formula, space group, system, method, remark, result, expt.
Cu/Ni(111) under +1.5% strain at 200 °C and 100 Pa, -, -, RPBE, counted from water less hydrogen, energy of adsorbed O 1.10 eV, -
AgNiF4, Cmmm, -, r2SCAN, -, volume 12.7 Å³ per atom, -
Ba5Nb2O9(O2), Cm, -, r2SCANh, -, volume 15.8 Å³ per atom, -
"WSe2 doped to 10^19.83 cm⁻³ with niobium, grown at 900 °C in 10^−3.5 bar of hydrogen with the anion chemical potential a fraction 0.3 of the way from the anion-poor to the anion-rich limit, and subsequently annealed at 425 °C", -, -, our DFT code (r2SCAN), an upper limit, log10 of the compensating charge per cm³ 12, -
Zr4Te3, C2/m, (10-1) surface, r2SCAN+rVV10, -, surface energy 0.58 J/m², -
"Y-doped Cu (0.15% Y, grain size d = 90 nm, Σ5(310) GBs)", -, -, PBE segregation energy in McLean's isotherm, -, solute left in the grains 0.022 at%, -
Si2O3Cl2, P321, (0001) surface, band alignment in G0W0 (on r2SCAN's bands), -, ionisation energy by G0W0 10.85 eV; electron affinity by G0W0 at the most stable face 1.10 eV, -
Si(111) surface with 2/3 ML of H and 1/3 ML of I at a strain of −2.3%, -, -, PBEsol, -, grafting energy -0.271 eV per site, -
(110)-oriented gamma-TiCu surface, P4/nmm, -, PBE, -, work function 4.33 eV, -
2e15 cm⁻³ doped 4H-Al3GaN4 of thickness 3.2 µm, -, -, "PBE bands corrected to HSE06 with PBE electron-phonon scattering, in an energy-diffusion equation", -, field at which electrons ionise 10⁴ times per cm 6.31 MV/cm, -
Cs2SnO3, Cmcm, -, vdW-DF-cx, -, magnetic moment 0.00 μB per atom, -
TlCaI3, Cmcm, -, "an estimate of Ce³⁺'s light (PBEsol ΔSCF and a learned potential's force constants, scaled to measurement)", -, estimated energy of Ce³⁺'s 5d-4f emission 3.10 eV, -
InAlS3, Pnma, -, r2SCAN+rVV10, -, energy above competing phases 8 meV/atom, -
YBiCl6, Fdd2, Ca on Y's site, "the study of a defect (r2SCAN+rVV10, against HSE06's band edges, with one trapped carrier's self-interaction removed)", -, "defect's formation energy in mid-gap, under the growth that favours it 0.03 eV", -
Lu3Mg2Sb3O14, R-3m, -, r2SCAN, -, formation energy -2.67 eV per atom, -
Be4P6N12Se, I-43m, -, r2SCAN, -, bulk modulus 166 GPa, -
OsRh5P3, I-4m2, -, r2SCAN, -, formation energy -0.68 eV per atom, -
Σ7(21-30) titanium bicrystal with both Cu and Y at the interface, -, -, PBE, -, boundary energy -0.075 J/m²; segregation energy -0.799 eV per solute; segregation energy of the least bound solute -0.466 eV; boundary expansion 1.20 Å, -
RbIF, I4/mmm, -, r2SCAN+rVV10, -, magnetic moment 0.00 μB per atom, -
paraelectric lead bismuth niobate, -, -, r2SCAN+rVV10, -, magnetic moment 0.00 μB per atom, -
(100)-oriented LiNb2Se4 surface, Pnnm, alternative termination, r2SCAN, -, surface energy 0.39 J/m², -
(210)-oriented LaPt surface, Pm-3m, -, r2SCAN+rVV10, -, surface energy 1.22 J/m², -
"ZnO, doped with 10^15 cm⁻³ Ag, grown at 800 °C with anion share 1", -, -, HSE with 33% exact exchange, -, acceptor level 1.46 eV, -
RaBaPt2P2, P21, -, r2SCAN, -, density 9.31 g/cm³; energy above competing phases 14 meV/atom; cohesive energy 4.78 eV/atom; states at Fermi level 0.32 per eV per atom, -
BiScO4, P2/c, -, r2SCAN+rVV10, -, density 7.04 g/cm³; cohesive energy 5.23 eV/atom, -
Nd2Cu2Cd, P4/mbm, -, r2SCAN, -, formation energy -0.26 eV per atom, -
SrBr2, P-3m1, -, r2SCAN, -, volume 38.9 Å³ per atom, SrBr2 (P4/n): volume 32.22 Å³/atom (diffraction)
LiCd7PdRh15O32, Cm, "gap: HSE06, wavelength: 589, thickness: 500", "r2SCAN with independent particles and HSE06's gap, where absorption reaches 1 per μm", -, photon energy at which absorption reaches 1 per μm 1.78 eV, -
YBiO4, I41/amd, -, r2SCAN+rVV10, -, volume 15.4 Å³ per atom, -
geikielite (magnesium titanium trioxide), R-3, "(10-14) surface plane, against: Si", "band alignment (HSE06, as a correction to r2SCAN+rVV10)", -, barrier for electrons from silicon by HSE06 1.24 eV; barrier for holes from silicon by HSE06 2.95 eV; limiting barrier from silicon by HSE06 1.24 eV, -
"ZnO, doped with 10^15.9 cm⁻³ Na, grown at 1100 °C with anion share 1 and 10^0 bar of hydrogen, annealed at 900 °C", -, -, VASP (PBEsol), "hydrogen from H2 or its compound with the anion, whichever gives it the lower chemical potential", Fermi level at 300 K 0.244 eV; acceptor level 0.234 eV; log10 of the solubility per cm³ 20.66; supersaturation -1.63 eV, -
CdBeF4, I41/amd, -, r2SCAN, -, formation energy -3.00 eV per atom, -